Simulation summary

formula, symmetry, observed, theory, volume of the MLFF-optimized structure without DFT optimization [A^3/atom], formation energy from a machine-learning potential on its own relaxed structure without DFT relaxation [eV/atom], "machine-learned force field energy above the hull of competing phases (MLFF-optimised geometry, not optimised by DFT) [meV atom⁻¹]"
Mg₅Ga₃, No. 140, -, "a learned potential, on a structure that the potential relaxed and DFT didn't", 20.35, -0.097, 39
Lu₇Y₂Pd₆Cu, No. 99, -, "a learned potential, on a structure that the potential relaxed and DFT didn't", 21.20, -0.750, 18
Li₂SO₄, No. 176, "Li2SO4 (P21/c): volume 11.70 Å³/atom (diffraction), formation enthalpy -1434 kJ/mol, or -2.123 eV/atom (298 K)", "a learned potential, on a structure that the potential relaxed and DFT didn't", 12.31, -2.133, 34
CsRu₂Pt₂As₃, No. 99, -, "a learned potential, on a structure that the potential relaxed and DFT didn't", 20.69, -0.275, 137
Lu4YNiCu2, P4/mmm, -, "a learned potential, on a structure that the potential relaxed and DFT didn't", 21.63, -0.227, 33
LiYO₄, No. 5, -, "a learned potential, on a structure that the potential relaxed and DFT didn't", 11.73, -2.102, 132
NbMo₂Re₂P₅, No. 187, -, "a learned potential, on a structure that the potential relaxed and DFT didn't", 14.36, -0.525, 117
K₃Be₄P₅O₁₈, No. 13, -, "a learned potential, on a structure that the potential relaxed and DFT didn't", 14.27, -2.744, 51
K₂LiB₃F₁₂, No. 5, -, "a learned potential, on a structure that the potential relaxed and DFT didn't", 15.56, -3.218, 44
Li₄Tc₆Pd₂H₃, No. 164, -, "a learned potential, on a structure that the potential relaxed and DFT didn't", 11.53, -0.218, 48
HfNbSi, No. 189, -, "a learned potential, on a structure that the potential relaxed and DFT didn't", 17.55, -0.676, 80
Ti8RhIn, R-3m, -, "a learned potential, on a structure that the potential relaxed and DFT didn't", 17.06, -0.170, 89
YPd₂Cd₃, No. 191, -, "a learned potential, on a structure that the potential relaxed and DFT didn't", 20.00, -0.501, 71
MoBe2B2, P-3m1, -, "a learned potential, on a structure that the potential relaxed and DFT didn't", 9.05, -0.083, 183
NaSb₃O₇, No. 7, -, "a learned potential, on a structure that the potential relaxed and DFT didn't", 12.08, -1.657, 69
Na₄In₂H, No. 65, -, "a learned potential, on a structure that the potential relaxed and DFT didn't", 23.48, -0.129, 48
Li₃BaTcN₄, No. 88, -, "a learned potential, on a structure that the potential relaxed and DFT didn't", 13.29, -0.604, 42
Nd₃Ti₂N₅Cl₂, No. 139, -, "a learned potential, on a structure that the potential relaxed and DFT didn't", 15.06, -1.883, -33
GeSb2O6, P312, -, "a learned potential, on a structure that the potential relaxed and DFT didn't", 12.10, -1.631, 105
K₄In₂H, No. 65, -, "a learned potential, on a structure that the potential relaxed and DFT didn't", 33.70, -0.084, 74
Ba2Hg3, P4/mbm, -, "a learned potential, on a structure that the potential relaxed and DFT didn't", 33.42, -0.520, 94
K₄In₁₃Bi₁₀, No. 217, -, "a learned potential, on a structure that the potential relaxed and DFT didn't", 35.63, -0.125, 41
Ni3Be3Si4, Im-3m, -, "a learned potential, on a structure that the potential relaxed and DFT didn't", 11.79, -0.137, 206
BaTa₃Te₃, No. 11, -, "a learned potential, on a structure that the potential relaxed and DFT didn't", 26.69, -0.757, 76